When unstrained Mn3Rh (phase not stated) is measured, the ordered moment is 3.6 μB (for Mn, 77 K, neutron diffraction). DFT (PBEsol) gives Mn3Rh (Pm-3m, cubic) (+2.25% equibiaxial strain in (001), other strain components zero) (remark: doubtful) a DOS within ~0.2 eV of EF of 0.870 states/eV per atom, a Fermi-surface average of vF of 3.705 10⁵ m/s, a near-EF spin polarization of -17.49 %, a maximum atom-resolved spin moment of 2.426 μ_B, an E(ε) − E(0) of -102.2 meV per atom and a half-trace of the in-plane stress tensor (compression negative) of -0.509 GPa. HSE06 hybrid DFT predicts that Mg2Cd3O5 (I4/mmm) (on the lattice of Mg2Zn3O5) has a theoretical direct band gap of 4.324 eV. DFT (PBEsol) predicts that MgZn4Se3Te2 (Cm, monoclinic) (+2% equibiaxial strain in (001), other strain components zero) has an E(ε) − E(0) of 7.413 meV per atom and a half-trace of the in-plane stress tensor (compression negative) of 2.249 GPa. DFT (PBEsol) gives LiScSTe (Cc, monoclinic) a V/N of 27.0 Å^3/atom. r²SCAN+rVV10 predicts that Hf2TiV6Mn3 (Immm) has a DOS within ~0.4 eV of EF of 0.968 states/eV per atom and an energy relative to the composition-weighted average of TiV2Mn and HfV2Mn in their Immm forms of 4.086 meV per atom. PET-MAD-S 1.6 (machine-learned potential) gives Au5In (P-6m2) a V/N of 18.6 Å^3/atom. r2SCAN meta-GGA gives KRb3Sr4Bi4 (I4mm, tetragonal) (+3.6% equibiaxial strain in (001), other strain components zero) a lowest zone-centre optic mode frequency (negative when imaginary) of 12.72 cm⁻¹. HISS predicts that W3Mo (Cmmm, orthorhombic) (in the unit cell of W3Cr) has a theoretical band-gap energy of 0.00 eV. PET-MAD-S 1.6 (machine-learned potential) predicts that FrInO2 (I-42d, tetragonal) (-2% strain applied along the [100] axis) has a V/N of 21.9 Å^3/atom. r2SCAN meta-GGA predicts that Zn3GaAl (P6_3mc, hexagonal) has an E_form of 0.06 eV/atom. r2SCAN meta-GGA gives Ni3ZnAl2 (P4/mmm, tetragonal) a ρλ along the c-axis of 8.091 10⁻¹⁶ Ω m². DFT (PBEsol) predicts that Ba3ZrSn2O9 (P-3m1) has a bulk elastic modulus of 156 GPa. PET-OMAD-S (machine-learned potential) gives K3P (P6_3/mmc, hexagonal) a c44 of 5.17 GPa, a VRH Poisson's ratio of 0.301, a polycrystalline longitudinal sound velocity of 3.560 km s⁻¹, a vt (polycrystal) of 1.898 km s⁻¹ and a θD from the mean sound velocity of 194.6 K. r2SCAN meta-GGA predicts that YLuCo4Ge4 (Cmmm, orthorhombic) has an E_form of -0.54 eV/atom. vdW-DF-C09 predicts that Si3Te4 (R-3m, rhombohedral) (remark: doubtful) has a DOS within ~0.2 eV of EF of 0.477 states/eV per atom. HSE06 hybrid DFT predicts that TaMo5 (Cmmm, orthorhombic) (pressure: 5 GPa) has a DOS within ~0.2 eV of EF of 0.413 states/eV per atom. r2SCAN meta-GGA predicts that L10 FePt (P4/mmm, tetragonal) (in the unit cell of RuPt) has a lowest zone-centre optic mode frequency (negative when imaginary) of 140.7 cm⁻¹. When Li2BaMg2Si2 (R-3m) is measured, a = 4.578, c = 26.052 Å (293 K, diffraction). DFT (PBEsol) predicts that Li2BaMg2Si2 (R-3m, rhombohedral) has a lattice parameter a of 4.532 Å, a c of 25.87 Å, a ρ_calc of 2.772 g/cm3 and an average nearest-neighbor distance of 2.791 Å. revTPSS predicts that CaSnTe2 (P4/mmm, tetragonal) (-4.5% (001) biaxial strain) has an E(ε) − E(0) of 55.66 meV per atom and a half-trace of the in-plane stress tensor (compression negative) of -6.932 GPa. SG4 gives WTiZrSnS8 (P-1, triclinic) a V/N of 21.0 Å^3/atom. r2SCAN meta-GGA predicts that Ti7In (Fm-3m, cubic) (remark: doubtful: the average over energy may be far from the value at the Fermi level itself, and can even change the other way) has a DOS within ~0.2 eV of EF of 1.348 states/eV per atom. r²SCAN+rVV10 gives BiSb3Te6 (R3m, rhombohedral) an E_form of -0.16 eV/atom. HSEsol predicts that Ta2Rh (I4/mcm, tetragonal) has a DOS within ~0.2 eV of EF of 0.599 states/eV per atom. HSE06 hybrid DFT predicts that AuSn2Sb (R-3m, rhombohedral) (+3% (0001) biaxial strain) has a theoretical band-gap energy of 0.00 eV. DFT (PBEsol) predicts that SrLaPSe (R3m, rhombohedral) (+0.8% (0001) biaxial strain) (remark: doubtful) has a static εr of 20.3. HSE06 hybrid DFT gives NbVRh2Pt2Zn2 (C222, orthorhombic) a DOS within ~0.2 eV of EF of 0.281 states/eV per atom, a near-EF spin polarization of -12.91 % and a maximum atom-resolved spin moment of 1.600 μ_B. r2SCAN meta-GGA gives RbKZnSn (P21/m) (+3.6% biaxial strain in the (001) plane, other dimensions held) (remark: without LO-TO splitting) a highest Γ-point phonon frequency of 228 cm⁻¹. DFT (PBEsol) predicts that SrS4 (C2/c, monoclinic) has a V/N of 21.4 Å^3/atom. DFT (PBEsol) gives Ca2AgAlS4 (I-42m, tetragonal) a theoretical band-gap energy of 1.94 eV. rev-vdW-DF2 gives SrPdTe (P-6m2, hexagonal) a c13 of 22.98 GPa, a c33 of 76.83 GPa, a c44 of 20.16 GPa, a VRH Poisson's ratio of 0.328, a polycrystalline longitudinal sound velocity of 3.620 km s⁻¹ and a vt (polycrystal) of 1.832 km s⁻¹. r²SCANh gives wurtzite SiGe (P63mc) (at 2 GPa) a V/N of 20.7 Å^3/atom. DFT (PBEsol) predicts that SnSiS2Se2 (C2) has a bulk elastic modulus of 18 GPa.